Crystal & Space group & System & experiment & Functional & Remark & Highest optical phonon frequency at Γ [cm^-1] \\
\hline
tetragonal ordered LiIn$_{0.5}$Ga$_{0.5}$Se$_2$ & I$\bar{4}$ & - & - & PET-OMat-S (machine-learned potential) & without LO-TO splitting & 338 \\
cubic BaLaSn$_2$O$_6$ & Fm$\bar{3}$m & - & - & DFT (PBEsol) & without LO-TO splitting & 577 \\
wurtzite CdS & P6$_3$mc & +1.5% shear strain between [0001] and [1-100] & CdS (F-43m): highest zone-centre phonon 246 cm⁻¹ (film, 4.1 nm, 100 K, in situ resonant Raman) & Stillinger-Weber (force field) & without LO-TO splitting & 384 \\
monoclinic MgSnP$_2$O$_8$ & C2/m & -1.5% biaxial strain in the (100) plane, other dimensions held & - & DFT (PBEsol) & without LO-TO splitting & 1232 \\